formula	space group	system	theory	remark	result	experiment
InGaPSb	P3m1, no. 156	-	MACE-MPA-0 (machine-learned potential)	-	cell volume per atom 28.2 Å^3/atom	-
TaIrCo	P6₃/mmc, no. 194	-	PBEsol	-	formation energy -0.48 eV atom⁻¹	-
Hf₂SnS₃Te₃	P3m1, no. 156	-	EV93	-	average DOS within approximately ±0.2 eV of the Fermi level 0.280 states/eV per atom	-
GaCl₂I	P1̄, no. 2	-	HSE06+D3	-	lowest ω_opt(Γ) (< 0 if imaginary) 28.48 cm^-1	-
Ti₂Se	P4/nmm, no. 129	-	PET-OMAD-S (machine-learned potential)	-	cell volume per atom 17.6 Å^3/atom	Ti2Se (Pnnm): volume 16.46 Å³/atom (diffraction)
Zr4SeS	C2/m	-	PBEsol	-	formation energy -1.04 eV atom⁻¹	-
NaCl-type CsF	-	-	r2SCAN	-	cell volume per atom 27.2 Å^3/atom	volume 27.11 Å³/atom (diffraction)
MoPt	P-6m2	-	r2SCAN	-	cell volume per atom 15.2 Å^3/atom	-
AuGeTe₄	C2/m, no. 12	-1.2% (010) biaxial strain	HSE06	-	computed energy band gap 0.00 eV	-
4H-Ag	-	+2% biaxial strain parallel to (0001), zero out-of-plane strain	EAM (force field)	-	lowest ω_opt(Γ) (< 0 if imaginary) 52.90 cm^-1	-
β-cristobalite SiO₂	I4̄2d, no. 122	[110]–[001] shear strain: +3.6%	HSE06	-	computed energy band gap 7.65 eV	unstrained SiO2 (phase not stated): band gap 9.0 eV (300 K)
wurtzite MgTe	-	P = 2 GPa	HSE06	-	cell volume per atom 32.1 Å^3/atom	MgTe (P63mc) at ambient pressure: volume 33.00 Å³/atom (diffraction)
CaBiO₂Cl	Cmcm, no. 63	in the PbBiO₂Cl lattice	HSE06	-	computed direct gap E_g,dir 4.713 eV	-
InGa2BAs3P	Cm	-	r2SCAN	-	lowest ω_opt(Γ) (< 0 if imaginary) 53.75 cm^-1	-
Zr₃NbAg₂	P4/mmm, no. 123	-	r2SCAN	-	average DOS within approximately ±0.2 eV of the Fermi level 1.082 states/eV per atom; direction-averaged ω_p 4.059 eV; unscreened plasma energy in the basal plane 4.435 eV; unscreened plasma frequency along c 3.175 eV; direction-averaged ρλ 10.97 10⁻¹⁶ Ω m²; product of resistivity and electron mean free path in the ab plane 9.217 10⁻¹⁶ Ω m²	-
In₂Te	R3̄m, no. 166	P = 8 GPa	MACE-MPA-0 (machine-learned potential)	without LO-TO splitting	highest-frequency Γ mode without LO–TO splitting 155 cm^-1	-